DFT results

Q: What does DFT-PBEsol give for ordered Al0.25Ga0.75N in Amm2?
A: The volume is 11.6 Å³ per atom.

Task: estimate the CHGNet 0.3.0 (machine-learned potential) result for Rb2TeCl4Br2 in I4/mmm (-0.8% uniaxial strain parallel to [110]).
Answer: volume 34.1 Å³ per atom

Task: estimate the optB88-vdW result for PbSn5Te6 in C2/m (remark: doubtful: it includes the strain energy of another functional's geometry).
Answer: energy of formation -0.34 eV per atom

Q: What does DFT-r2SCAN give for MgGeO3 in R3 (-1.2% biaxial strain in the (0001) plane)?
A: The mean electron mass is 0.34 electron masses.

Task: estimate the DD-RSH-CAM result for C17H22B10 in P-1.
Answer: computed band gap 3.76 eV

Task: estimate the DFT-HSE06 result for hexagonal LiO in P63/mmc.
Answer: computed band gap 4.61 eV
In the lab, it shows an optical gap of 3.0 eV (powder, 295 K, UV/Vis diffuse reflectance).

Q: What does DFT-PBEsol give for InAlZnO4 in R3m?
A: The static permittivity is 9.9.

Task: estimate the PET-OMat-S (machine-learned potential) result for Co2Pt4AuCu in P4mm (-3% equibiaxial strain in (110)).
Answer: energy relative to the unstrained cell 18.40 meV/atom and mean in-plane stress, positive in tension -7.375 GPa

Q: What does DFT-PBEsol give for HfMn3Ga8 in P3m1 (1.5 GPa)?
A: The density of states within about 0.4 eV of the Fermi level is 0.466 states/eV per atom, the spin polarisation near the Fermi level is 1.41 % and the largest spin moment on one atom is 3.211 μB.

Q: What does SevenNet-l3i5 (machine-learned potential) give for RuNi4Al5 in P4/mmm (-0.75% uniaxial strain along [001])?
A: The energy relative to the unstrained cell is 0.222 meV/atom and the uniaxial stress, positive in tension is -0.765 GPa.

Task: estimate the SevenNet-l3i5+D3(BJ) (machine-learned potential) result for Sn2SSe3 in C2/m (C2/m order with 46% unlike pairs).
Answer: highest zone-centre vibration of the computed cell 335.8 cm⁻¹ and energy relative to the Cm order with 50% unlike pairs 0.433 meV/atom

Q: What does MACE-MPA-0 (machine-learned potential) give for Ir8CuAg in P4/m?
A: The energy of formation is 0.20 eV per atom.

Task: estimate the PET-OMat-S (machine-learned potential) result for NbCo4Ge6 in I-42m (remark: without LO-TO splitting).
Answer: top optical phonon 331 cm⁻¹

Task: estimate the DFT-r2SCAN result for ordered MgSi0.25Ge0.75P0.5As1.5 in P1 (-0.75% uniaxial strain parallel to [001]).
Answer: hole mass (harmonic mean over directions) 0.254 m_e, energy relative to the unstrained cell 0.337 meV/atom and uniaxial stress, positive in tension -0.579 GPa

Task: estimate the DFT-r2SCAN result for AgIn6Sn in P4/mmm.
Answer: volume 24.9 Å³ per atom

Task: estimate the DFT-HSE06 result for Fe5Ga in C2/m (FM).
Answer: net moment 2.28 μB per atom

Q: What does r2SCAN+D3(BJ) give for VTe3 in Cmcm?
A: The density of states within about 0.2 eV of the Fermi level is 0.448 states/eV per atom.

Q: What does r2SCAN+rVV10 give for Co5Pt4Ni in Pmmm?
A: The density of states within about 0.2 eV of the Fermi level is 0.709 states/eV per atom, the spin polarisation near the Fermi level is -55.71 %, the largest spin moment on one atom is 2.131 μB and the orbital moment of the most magnetic element is 0.083 μB.

Task: estimate the PET-OMat-S (machine-learned potential) result for FeVAs2O8F2 in P-1.
Answer: lowest optical phonon at the zone centre (negative if imaginary) 83.77 cm⁻¹

Task: estimate the DFT-r2SCAN result for Pb4SnSeTe4 in I4/mmm.
Answer: mean electron mass 0.25 electron masses

Q: What does DFT-PBEsol give for LuNiSb in F-43m (constrained to the ScNiSb lattice)?
A: The largest spin moment on one atom is 0.000 μB.

Task: estimate the DFT-r2SCAN result for Hg2ZnS2Se in I4mm (constrained to the Cd2ZnS2Se lattice).
Answer: density of states within about 0.2 eV of the Fermi level 0.329 states/eV per atom

Task: estimate the r2SCAN+D3(BJ)+SOC result for C6H4BCl3N2Se in C2/m.
Answer: computed smallest direct gap 1.812 eV

Q: What does DFT-HSE06 give for La4Zn2Al in R-3m?
A: The energy of formation is -0.25 eV per atom.

Task: estimate the DFT-PBEsol result for AgBiTe2 in I-42d.
Answer: energy of formation 0.02 eV per atom

Q: What does DFT-r2SCAN give for CsIn3 in I-4m2 (-1.5% uniaxial strain parallel to [001])?
A: The energy relative to the unstrained cell is 1.439 meV/atom and the uniaxial stress, positive in tension is -0.836 GPa.

Task: estimate the mBJ result for RbCuMnTe2 in I-4m2 (+1.2% uniaxial strain along [001]).
Answer: largest spin moment on one atom 4.158 μB

Task: estimate the DD-r2SCANH result for Ba2ZnTeO6 in R-3m.
Answer: computed smallest direct gap 5.060 eV

Task: estimate the MACE-MPA-0 (machine-learned potential) result for Sr2Ni4GeP3 in Amm2.
Answer: shear modulus (Hill average) 32.60 GPa, Young's modulus (Hill average) 76.62 GPa, Poisson's ratio (Hill average) 0.175, longitudinal speed of sound in a polycrystal 3.780 km/s, transverse speed of sound in a polycrystal 2.372 km/s and elastic Debye temperature 305.5 K

Q: What does DFT-HSE06 give for Cu3AgGa2Al2Te8 in C2?
A: The volume is 28.5 Å³ per atom.

Q: What does SevenNet-l3i5 (machine-learned potential) give for Mo2IrO6 in P-3m1 (remark: not the ground state; doubtful: it relaxed to a cell whose proportions differ from the given one's by over 8%)?
A: The bulk modulus is 298 GPa.

Task: estimate the r2SCAN+rVV10 result for Hf4Pt3Pd in Pm.
Answer: volume 18.4 Å³ per atom